First-principles data

| Formula | Symmetry | Case | Method | Remark | Result | observed |
|---|---|---|---|---|---|---|
| HgZrPd | P4/nmm, tetragonal | - | GGA-PBEsol | - | formation energy -0.41 eV/atom | - |
| BeMn3Te4 | P3m1, trigonal | - | GGA-PBEsol | not the ground state | elastic constant C13 32.59 GPa; elastic constant C33 86.48 GPa; elastic constant C44 10.08 GPa; largest spin moment on one atom 4.345 μB; Poisson's ratio (Hill average) 0.353; longitudinal speed of sound in a polycrystal 3.313 km/s | - |
| FrGaO2 | I-42d, tetragonal | -3.6% isotropic strain within the (001) plane | r2SCAN+D3(BJ)-ATM | - | energy relative to the unstrained cell 13.54 meV/atom; mean in-plane stress, positive in tension -3.211 GPa | - |
| Zr3CuAu2Ga3Sn3 | P-1 | - | r²SCAN | - | lattice constant a 5.835 Å; lattice constant b 6.016 Å; lattice constant c 7.308 Å; density 9.537 g/cm³; mean distance to the nearest neighbour 2.872 Å; shortest distance from Au to its first shell of neighbours 2.900 Å | - |
| Mg3SSe2 | P3m1, trigonal | - | GGA-PBEsol | - | bulk modulus 50 GPa | - |
| orthorhombic osmium diboride | Pmmn, orthorhombic | -2% isotropic strain within the (001) plane | rMS-RPBEl | - | volume 8.9 Å³/atom | unstrained OsB2 (Pmmn): volume = 9.18 Å³/atom (diffraction) |
| K2Ca2I5Br | Amm2, orthorhombic | - | r²SCAN | - | hole mass (harmonic mean over directions) 1.009 m_e; highest zone-centre vibration of the computed cell 195.9 cm⁻¹; energy of mixing from KCaBr3 and KCaI3 in the Cmcm structure -1.890 meV/atom | - |
| CaMg2VO4 | Cmmm, orthorhombic | - | r²SCAN | not the ground state | highest zone-centre vibration of the computed cell 576.9 cm⁻¹; largest spin moment on one atom 2.348 μB; energy of mixing from Mg3VO4 and Ca3VO4 in the Cmmm structure 68.86 meV/atom | - |
| TaVGe | P-62m, hexagonal | - | GGA-PBEsol | - | bulk modulus 200 GPa | - |
| β-cristobalite SiO2 | I-42d | +1% uniaxial strain along [100] | GGA-PBEsol | - | energy relative to the unstrained cell 0.206 meV/atom; uniaxial stress, positive in tension 0.598 GPa | - |
| Zr2TaRu6Sn3 | Cmmm | - | r2SCAN+SOC | - | density of states within about 0.4 eV of the Fermi level 0.482 states/eV per atom | - |
| CaRu2Zn2B | P4/mmm, tetragonal | - | DFT-LDA | - | density of states within about 0.2 eV of the Fermi level 0.669 states/eV per atom | - |
| orthorhombic silicon disulfide | Ibam, orthorhombic | uniaxially strained by -3% along [100] | rVV10 | - | energy relative to the unstrained cell 0.430 meV/atom; uniaxial stress, positive in tension -0.185 GPa | - |
| WCo4Al3 | I4/mmm, tetragonal | - | WC | - | net magnetic moment 0.34 μB/atom | - |
| Ta3MoAl2C2 | P3m1 | - | HSE03 | - | density of states within about 0.2 eV of the Fermi level 0.309 states/eV per atom | - |
| VRhPtZn | I-4m2, tetragonal | - | PBEsol+DMFT | - | largest lasting moment of a d shell in the paramagnet 0.747 μB; largest instantaneous moment of a d shell 1.980 μB; mass enhancement of the quasiparticles 1.569 | - |